Calculated properties

Ti3GaN in Pm-3m, (100) surface
functional: PET-MAD, on structures that it relaxed and DFT didn't
remark: on the TiGa side of (100), O next to Ti, H to Ga and Ti
barrier to splitting adsorbed H2O by a learned potential, which relaxed the structures: 0.61 eV
transition-state energy for splitting H2O by a learned potential, which relaxed the structures: -0.353 eV
energy of H2O's fragments side by side by a learned potential, which relaxed the structures: -1.75 eV

orthorhombic In$_6$Ni$_3$Ce in Pmmn, orthorhombic
functional: r2SCAN meta-GGA
volume: 19.9 Å³ per atom

monoclinic Pb$_3$O$_2$Br$_2$ in C2/m, monoclinic
functional: r2SCAN+rVV10
formation energy: -1.19 eV per atom
experimental value: Pb3O2Br2 (Pnma): formation enthalpy -738.06 kJ/mol, or -1.0928 eV/atom

In3Al8AsP12 in P1
functional: r2SCAN meta-GGA
formation energy: -0.52 eV per atom

orthorhombic ordered Bi$_2$Se$_{1.5}$S$_{1.5}$ in Pmc2$_1$, orthorhombic
functional: G0W0 from r2SCAN
calculated band gap by G0W0: 1.74 eV

tetragonal In$_2$Mg$_4$N(103) slab in I4$_1$/amd, tetragonal
functional: r2SCAN meta-GGA
work function: 3.65 eV

HfPtSi in Pnma
functional: DFT-LDA
volume: 15.4 Å³ per atom
experimental value: volume 15.91 Å³/atom (diffraction)

tetragonal MoSc in P4/nmm, tetragonal
functional: r2SCAN meta-GGA
magnetic moment: 0.00 μB per atom